{"compound": "LiBaB3S6", "space_group": "Cc", "method": "Boltzmann equation in r2SCAN+rVV10", "fractional contribution of intermode tunnelling to κph at T = 300 K from the phonon Boltzmann equation in r2SCAN [%]": 30.00, "r2SCAN Boltzmann-transport lattice thermal conductivity anisotropy (highest/lowest direction) at 300 K": 1.90, "lowest directional κL at 300 K (r2SCAN, phonon BTE) [W/mK]": 0.41, "mean relative phonon linewidth at 300 K (BTE, r2SCAN) [%]": 7.10, "isotropically averaged lattice contribution to the thermal conductivity at 300 K (vdW-corrected r2SCAN) [W/mK]": 1}
{"compound": "Ga2 O5 Si1", "space_group": "P-1", "method": "Boltzmann equation in r2SCAN", "fractional contribution of intermode tunnelling to κph at T = 300 K from the phonon Boltzmann equation in r2SCAN [%]": 7.73, "r2SCAN Boltzmann-transport lattice thermal conductivity anisotropy (highest/lowest direction) at 300 K": 1.34, "lowest directional κL at 300 K (r2SCAN, phonon BTE) [W/mK]": 6.98, "mean relative phonon linewidth at 300 K (BTE, r2SCAN) [%]": 1.71, "direction-averaged lattice contribution to the thermal conductivity at 300 K from Boltzmann transport theory at the r2SCAN level [W/mK]": 8.09, "r²SCAN κl,avg at T = 300 K and grain size d = 20 nm [W/mK]": 2.7}
{"compound": "Al2 Be1 N4 Si1", "space_group": "I-42m", "method": "Boltzmann equation in r2SCAN", "fractional contribution of intermode tunnelling to κph at T = 300 K from the phonon Boltzmann equation in r2SCAN [%]": 0.29, "r2SCAN Boltzmann-transport lattice thermal conductivity anisotropy (highest/lowest direction) at 300 K": 1.16, "lattice thermal conductivity along the least conductive direction at 300 K (r2SCAN) [W/mK]": 102, "mean relative phonon linewidth at 300 K (BTE, r2SCAN) [%]": 0.25, "direction-averaged lattice contribution to the thermal conductivity at 300 K from Boltzmann transport theory at the r2SCAN level [W/mK]": 107.46}
{"compound": "Cu2InAlTeS3", "space_group": "P1", "method": "Boltzmann equation in r2SCAN", "fractional contribution of intermode tunnelling to κph at T = 300 K from the phonon Boltzmann equation in r2SCAN [%]": 1.97, "r2SCAN Boltzmann-transport lattice thermal conductivity anisotropy (highest/lowest direction) at 300 K": 1.17, "lowest directional κL at 300 K (r2SCAN, phonon BTE) [W/mK]": 4.66, "mean relative phonon linewidth at 300 K (BTE, r2SCAN) [%]": 3.82, "direction-averaged lattice contribution to the thermal conductivity at 300 K from Boltzmann transport theory at the r2SCAN level [W/mK]": 5.04}
{"compound": "Cs2 Ga6 Ge3 Te14", "space_group": "P-3m1", "method": "Boltzmann equation in r2SCAN+rVV10", "fractional contribution of intermode tunnelling to κph at T = 300 K from the phonon Boltzmann equation in r2SCAN [%]": 20.27, "r2SCAN Boltzmann-transport lattice thermal conductivity anisotropy (highest/lowest direction) at 300 K": 1.49, "lowest directional κL at 300 K (r2SCAN, phonon BTE) [W/mK]": 0.41, "mean relative phonon linewidth at 300 K (BTE, r2SCAN) [%]": 4.38, "isotropically averaged lattice contribution to the thermal conductivity at 300 K (vdW-corrected r2SCAN) [W/mK]": 0.482}
{"compound": "Al2 Mg1 S4", "space_group": "R-3m", "method": "Boltzmann equation in r2SCAN+rVV10", "fractional contribution of intermode tunnelling to κph at T = 300 K from the phonon Boltzmann equation in r2SCAN [%]": 0.84, "r2SCAN Boltzmann-transport lattice thermal conductivity anisotropy (highest/lowest direction) at 300 K": 6.47, "lowest directional κL at 300 K (r2SCAN, phonon BTE) [W/mK]": 3.91, "mean relative phonon linewidth at 300 K (BTE, r2SCAN) [%]": 1.01, "isotropically averaged lattice contribution to the thermal conductivity at 300 K (vdW-corrected r2SCAN) [W/mK]": 18.2}
{"compound": "zincblende GaP", "space_group": "F-43m", "method": "Boltzmann equation in r2SCAN", "fractional contribution of intermode tunnelling to κph at T = 300 K from the phonon Boltzmann equation in r2SCAN [%]": 0.40, "r2SCAN Boltzmann-transport lattice thermal conductivity anisotropy (highest/lowest direction) at 300 K": 1.00, "lowest directional κL at 300 K (r2SCAN, phonon BTE) [W/mK]": 102.25, "mean relative phonon linewidth at 300 K (BTE, r2SCAN) [%]": 0.59, "direction-averaged lattice contribution to the thermal conductivity at 300 K from Boltzmann transport theory at the r2SCAN level [W/mK]": 102.25, "r²SCAN κl,avg at T = 300 K and grain size d = 20 nm [W/mK]": 8.08, "experiment": "thermal conductivity 75.2 W/(m K) (cubic, 298 K)"}
{"compound": "δ′-SrSiO3", "method": "Boltzmann equation in r2SCAN", "fractional contribution of intermode tunnelling to κph at T = 300 K from the phonon Boltzmann equation in r2SCAN [%]": 18.16, "r2SCAN Boltzmann-transport lattice thermal conductivity anisotropy (highest/lowest direction) at 300 K": 1.30, "lattice thermal conductivity along the least conductive direction at 300 K (r2SCAN) [W/mK]": 1.90, "mean relative phonon linewidth at 300 K (BTE, r2SCAN) [%]": 2.34, "direction-averaged lattice contribution to the thermal conductivity at 300 K from Boltzmann transport theory at the r2SCAN level [W/mK]": 2.20}
{"compound": "half-Heusler TiPtSn", "method": "Boltzmann equation in r2SCAN+rVV10", "fractional contribution of intermode tunnelling to κph at T = 300 K from the phonon Boltzmann equation in r2SCAN [%]": 0.40, "r2SCAN Boltzmann-transport lattice thermal conductivity anisotropy (highest/lowest direction) at 300 K": 1.00, "lowest directional κL at 300 K (r2SCAN, phonon BTE) [W/mK]": 19.88, "r2SCAN+vdW average phonon linewidth-to-frequency ratio at 300 K [%]": 0.5, "direction-averaged lattice contribution to the thermal conductivity at 300 K from Boltzmann transport theory at the r2SCAN level [W/mK]": 19.88}
{"compound": "Ca2 Ni3 O8", "space_group": "C2/m", "method": "Boltzmann equation in r2SCAN+rVV10", "fractional contribution of intermode tunnelling to κph at T = 300 K from the phonon Boltzmann equation in r2SCAN [%]": 1.21, "r2SCAN Boltzmann-transport lattice thermal conductivity anisotropy (highest/lowest direction) at 300 K": 1.57, "lowest directional κL at 300 K (r2SCAN+vdW) [W/mK]": 15.16, "mean relative phonon linewidth at 300 K (BTE, r2SCAN) [%]": 0.65, "direction-averaged lattice contribution to the thermal conductivity at 300 K from Boltzmann transport theory at the r2SCAN level [W/mK]": 20.09}
{"compound": "Ag2GaBTe4", "space_group": "I-4", "method": "Boltzmann equation in r2SCAN", "fractional contribution of intermode tunnelling to κph at T = 300 K from the phonon Boltzmann equation in r2SCAN [%]": 8.00, "r2SCAN Boltzmann-transport lattice thermal conductivity anisotropy (highest/lowest direction) at 300 K": 1.12, "lowest directional κL at 300 K (r2SCAN, phonon BTE) [W/mK]": 1.11, "mean relative phonon linewidth at 300 K (BTE, r2SCAN) [%]": 3.20, "direction-averaged lattice contribution to the thermal conductivity at 300 K from Boltzmann transport theory at the r2SCAN level [W/mK]": 1.20}
{"compound": "I3 Nd1 Y1", "space_group": "C2/m", "method": "Boltzmann equation in r2SCAN+rVV10", "fractional contribution of intermode tunnelling to κph at T = 300 K from the phonon Boltzmann equation in r2SCAN [%]": 3.86, "r2SCAN Boltzmann-transport lattice thermal conductivity anisotropy (highest/lowest direction) at 300 K": 5.94, "lowest directional κL at 300 K (r2SCAN, phonon BTE) [W/mK]": 0.54, "mean relative phonon linewidth at 300 K (BTE, r2SCAN) [%]": 1.58, "isotropically averaged lattice contribution to the thermal conductivity at 300 K (vdW-corrected r2SCAN) [W/mK]": 1.86}
{"compound": "Al2 Be1 S4", "space_group": "I-42m", "method": "Boltzmann equation in r2SCAN", "fractional contribution of intermode tunnelling to κph at T = 300 K from the phonon Boltzmann equation in r2SCAN [%]": 0.37, "r2SCAN Boltzmann-transport lattice thermal conductivity anisotropy (highest/lowest direction) at 300 K": 1.06, "lowest directional κL at 300 K (r2SCAN, phonon BTE) [W/mK]": 26.93, "mean relative phonon linewidth at 300 K (BTE, r2SCAN) [%]": 0.52, "direction-averaged lattice contribution to the thermal conductivity at 300 K from Boltzmann transport theory at the r2SCAN level [W/mK]": 27.43}
{"compound": "langasite-type Sr3Ga3TaSi2O14", "method": "Boltzmann equation in r2SCAN", "fractional contribution of intermode tunnelling to κph at T = 300 K from the phonon Boltzmann equation in r2SCAN [%]": 26.17, "r2SCAN Boltzmann-transport lattice thermal conductivity anisotropy (highest/lowest direction) at 300 K": 1.66, "lattice thermal conductivity along the least conductive direction at 300 K (r2SCAN) [W/mK]": 1.44, "mean relative phonon linewidth at 300 K (BTE, r2SCAN) [%]": 2.88, "direction-averaged lattice contribution to the thermal conductivity at 300 K from Boltzmann transport theory at the r2SCAN level [W/mK]": 1.76}
{"compound": "ordered Ga0.75Al0.25Se", "space_group": "P6_3mc", "method": "Boltzmann equation in r2SCAN+rVV10", "fractional contribution of intermode tunnelling to κph at T = 300 K from the phonon Boltzmann equation in r2SCAN [%]": 0.24, "r2SCAN Boltzmann-transport lattice thermal conductivity anisotropy (highest/lowest direction) at 300 K": 29.91, "lowest directional κL at 300 K (r2SCAN, phonon BTE) [W/mK]": 0.85, "mean relative phonon linewidth at 300 K (BTE, r2SCAN) [%]": 0.67, "direction-averaged lattice contribution to the thermal conductivity at 300 K from Boltzmann transport theory at the r2SCAN level [W/mK]": 17.31}
{"compound": "CuMgInTe3", "space_group": "Cm", "method": "Boltzmann equation in r2SCAN", "fractional contribution of intermode tunnelling to κph at T = 300 K from the phonon Boltzmann equation in r2SCAN [%]": 0.66, "r2SCAN Boltzmann-transport lattice thermal conductivity anisotropy (highest/lowest direction) at 300 K": 1.38, "lowest directional κL at 300 K (r2SCAN, phonon BTE) [W/mK]": 5.34, "mean relative phonon linewidth at 300 K (BTE, r2SCAN) [%]": 1.48, "direction-averaged lattice contribution to the thermal conductivity at 300 K from Boltzmann transport theory at the r2SCAN level [W/mK]": 6.17}
{"compound": "rhombohedral LaAlO3", "method": "Boltzmann equation in r2SCAN", "fractional contribution of intermode tunnelling to κph at T = 300 K from the phonon Boltzmann equation in r2SCAN [%]": 7.60, "r2SCAN Boltzmann-transport lattice thermal conductivity anisotropy (highest/lowest direction) at 300 K": 1.25, "lowest directional κL at 300 K (r2SCAN, phonon BTE) [W/mK]": 9.20, "r2SCAN average phonon linewidth-to-frequency ratio at 300 K [%]": 2.1, "r2SCAN direction-averaged lattice thermal conductivity κL at 300 K [W/mK]": 9.96, "experiment": "thermal conductivity 9 W/(m K) (295 K)"}
{"compound": "ordered MgSn0.5Si0.5N2", "space_group": "I-42m", "method": "Boltzmann equation in r2SCAN", "fractional contribution of intermode tunnelling to κph at T = 300 K from the phonon Boltzmann equation in r2SCAN [%]": 0.31, "r2SCAN Boltzmann-transport lattice thermal conductivity anisotropy (highest/lowest direction) at 300 K": 1.27, "lattice thermal conductivity along the least conductive direction at 300 K (r2SCAN) [W/mK]": 41.9, "mean relative phonon linewidth at 300 K (BTE, r2SCAN) [%]": 0.35, "direction-averaged lattice contribution to the thermal conductivity at 300 K from Boltzmann transport theory at the r2SCAN level [W/mK]": 49.34}
{"compound": "Ge2 In6 O9 Pt1", "space_group": "Fm-3m", "method": "Boltzmann equation in r2SCAN", "fractional contribution of intermode tunnelling to κph at T = 300 K from the phonon Boltzmann equation in r2SCAN [%]": 20.02, "r2SCAN Boltzmann-transport lattice thermal conductivity anisotropy (highest/lowest direction) at 300 K": 1.00, "lowest directional κL at 300 K (r2SCAN, phonon BTE) [W/mK]": 2.08, "mean relative phonon linewidth at 300 K (BTE, r2SCAN) [%]": 4.86, "r2SCAN direction-averaged lattice thermal conductivity κL at 300 K [W/mK]": 2.08}
{"compound": "Cu1 F6 V1", "space_group": "P-1", "method": "Boltzmann equation in r2SCAN", "fractional contribution of intermode tunnelling to κph at T = 300 K from the phonon Boltzmann equation in r2SCAN [%]": 9.20, "mean relative phonon linewidth at 300 K (BTE, r2SCAN) [%]": 3.42}
{"compound": "zincblende BP", "method": "Boltzmann equation in r2SCAN", "fractional contribution of intermode tunnelling to κph at T = 300 K from the phonon Boltzmann equation in r2SCAN [%]": 0.00, "r2SCAN Boltzmann-transport lattice thermal conductivity anisotropy (highest/lowest direction) at 300 K": 1.00, "lowest directional κL at 300 K (r2SCAN, phonon BTE) [W/mK]": 470.26, "mean relative phonon linewidth at 300 K (BTE, r2SCAN) [%]": 0.10, "r2SCAN direction-averaged lattice thermal conductivity κL at 300 K [W/mK]": 470.0, "experiment": "thermal conductivity 490 W/(m K)"}
{"compound": "Sr2ZnMoO6", "space_group": "I4/m", "method": "Boltzmann equation in r2SCAN", "fractional contribution of intermode tunnelling to κph at T = 300 K from the phonon Boltzmann equation in r2SCAN [%]": 34.09, "r2SCAN Boltzmann-transport lattice thermal conductivity anisotropy (highest/lowest direction) at 300 K": 1.20, "lowest directional κL at 300 K (r2SCAN, phonon BTE) [W/mK]": 1.63, "r2SCAN average phonon linewidth-to-frequency ratio at 300 K [%]": 7.2, "r2SCAN direction-averaged lattice thermal conductivity κL at 300 K [W/mK]": 1.73}
{"compound": "Gd1 La3 O1", "space_group": "Pm-3m", "method": "Boltzmann equation in r2SCAN", "fractional contribution of intermode tunnelling to κph at T = 300 K from the phonon Boltzmann equation in r2SCAN [%]": 2.00, "mean relative phonon linewidth at 300 K (BTE, r2SCAN) [%]": 1.20}
{"compound": "LiNbO3-type MgTiO3", "method": "Boltzmann equation in r2SCAN", "fractional contribution of intermode tunnelling to κph at T = 300 K from the phonon Boltzmann equation in r2SCAN [%]": 4.00, "r2SCAN Boltzmann-transport lattice thermal conductivity anisotropy (highest/lowest direction) at 300 K": 1.05, "lattice thermal conductivity along the least conductive direction at 300 K (r2SCAN) [W/mK]": 12.17, "mean relative phonon linewidth at 300 K (BTE, r2SCAN) [%]": 1.30, "direction-averaged lattice contribution to the thermal conductivity at 300 K from Boltzmann transport theory at the r2SCAN level [W/mK]": 12.54, "experiment": "MgTiO3 (R-3): thermal conductivity 6.7 W/(m K) (ceramic, 298 K, 1.7% porosity)"}
{"compound": "NaY(SeO3)2", "space_group": "Pna21", "method": "Boltzmann equation in r2SCAN", "fractional contribution of intermode tunnelling to κph at T = 300 K from the phonon Boltzmann equation in r2SCAN [%]": 34.13, "r2SCAN Boltzmann-transport lattice thermal conductivity anisotropy (highest/lowest direction) at 300 K": 1.69, "lattice thermal conductivity along the least conductive direction at 300 K (r2SCAN) [W/mK]": 1.00, "mean relative phonon linewidth at 300 K (BTE, r2SCAN) [%]": 3.89, "direction-averaged lattice contribution to the thermal conductivity at 300 K from Boltzmann transport theory at the r2SCAN level [W/mK]": 1.24}
{"compound": "Ga1 O3 Si1", "space_group": "P-31m", "method": "Boltzmann equation in r2SCAN", "fractional contribution of intermode tunnelling to κph at T = 300 K from the phonon Boltzmann equation in r2SCAN [%]": 1.00, "r2SCAN Boltzmann-transport lattice thermal conductivity anisotropy (highest/lowest direction) at 300 K": 1.66, "lowest directional κL at 300 K (r2SCAN, phonon BTE) [W/mK]": 30.01, "mean relative phonon linewidth at 300 K (BTE, r2SCAN) [%]": 0.70, "r2SCAN direction-averaged lattice thermal conductivity κL at 300 K [W/mK]": 43.1}
{"compound": "Cd3ZnS4", "space_group": "P-43m", "method": "Boltzmann equation in r2SCAN", "fractional contribution of intermode tunnelling to κph at T = 300 K from the phonon Boltzmann equation in r2SCAN [%]": 1.35, "r2SCAN Boltzmann-transport lattice thermal conductivity anisotropy (highest/lowest direction) at 300 K": 1.00, "lowest directional κL at 300 K (r2SCAN, phonon BTE) [W/mK]": 10.59, "mean relative phonon linewidth at 300 K (BTE, r2SCAN) [%]": 0.79, "direction-averaged lattice contribution to the thermal conductivity at 300 K from Boltzmann transport theory at the r2SCAN level [W/mK]": 10.59, "r²SCAN κl,avg at T = 300 K and grain size d = 20 nm [W/mK]": 2.33}
{"compound": "ordered MgTe0.75S0.25", "space_group": "Pmm2", "method": "Boltzmann equation in r2SCAN+rVV10", "fractional contribution of intermode tunnelling to κph at T = 300 K from the phonon Boltzmann equation in r2SCAN [%]": 0.94, "r2SCAN Boltzmann-transport lattice thermal conductivity anisotropy (highest/lowest direction) at 300 K": 1.37, "lowest directional κL at 300 K (r2SCAN, phonon BTE) [W/mK]": 6.97, "mean relative phonon linewidth at 300 K (BTE, r2SCAN) [%]": 0.87, "direction-averaged lattice contribution to the thermal conductivity at 300 K from Boltzmann transport theory at the r2SCAN level [W/mK]": 7.91}
{"compound": "K1 Pt2 Se3", "space_group": "R-3m", "method": "Boltzmann equation in r2SCAN+rVV10", "fractional contribution of intermode tunnelling to κph at T = 300 K from the phonon Boltzmann equation in r2SCAN [%]": 2.83, "r2SCAN Boltzmann-transport lattice thermal conductivity anisotropy (highest/lowest direction) at 300 K": 4.99, "lowest directional κL at 300 K (r2SCAN, phonon BTE) [W/mK]": 1.00, "mean relative phonon linewidth at 300 K (BTE, r2SCAN) [%]": 1.13, "direction-averaged lattice contribution to the thermal conductivity at 300 K from Boltzmann transport theory at the r2SCAN level [W/mK]": 3.65}
{"compound": "Mg2CdZnSe4", "space_group": "I-42m", "method": "Boltzmann equation in r2SCAN", "fractional contribution of intermode tunnelling to κph at T = 300 K from the phonon Boltzmann equation in r2SCAN [%]": 1.00, "r2SCAN Boltzmann-transport lattice thermal conductivity anisotropy (highest/lowest direction) at 300 K": 1.23, "lowest directional κL at 300 K (r2SCAN, phonon BTE) [W/mK]": 6.57, "mean relative phonon linewidth at 300 K (BTE, r2SCAN) [%]": 0.90, "r2SCAN direction-averaged lattice thermal conductivity κL at 300 K [W/mK]": 7.59}
{"compound": "Ba2 Bi2 O5", "space_group": "P2_1/c", "method": "Boltzmann equation in r2SCAN", "fractional contribution of intermode tunnelling to κph at T = 300 K from the phonon Boltzmann equation in r2SCAN [%]": 31.84, "r2SCAN Boltzmann-transport lattice thermal conductivity anisotropy (highest/lowest direction) at 300 K": 1.58, "lowest directional κL at 300 K (r2SCAN, phonon BTE) [W/mK]": 1.02, "mean relative phonon linewidth at 300 K (BTE, r2SCAN) [%]": 6.42, "direction-averaged lattice contribution to the thermal conductivity at 300 K from Boltzmann transport theory at the r2SCAN level [W/mK]": 1.30}
{"compound": "Ca1 Ge2 O5", "space_group": "Pbam", "method": "Boltzmann equation in r2SCAN", "fractional contribution of intermode tunnelling to κph at T = 300 K from the phonon Boltzmann equation in r2SCAN [%]": 5.78, "r2SCAN Boltzmann-transport lattice thermal conductivity anisotropy (highest/lowest direction) at 300 K": 1.55, "lowest directional κL at 300 K (r2SCAN, phonon BTE) [W/mK]": 7.74, "r2SCAN average phonon linewidth-to-frequency ratio at 300 K [%]": 1.3, "direction-averaged lattice contribution to the thermal conductivity at 300 K from Boltzmann transport theory at the r2SCAN level [W/mK]": 10.42}